lithium iron(II) phosphate (#85) / r2SCAN+U+rVV10 / average volume per atom 13.8 Å³ per atom [expt.: LiFePO4 (Pnma): volume 10.40 Å³/atom (293 K, diffraction)]